Ca3Ni3Si2 (Pnma): theory against experiment

Volume: calculated: r2SCAN 20.37 Å³/atom | measured: 20.84 Å³/atom (diffraction)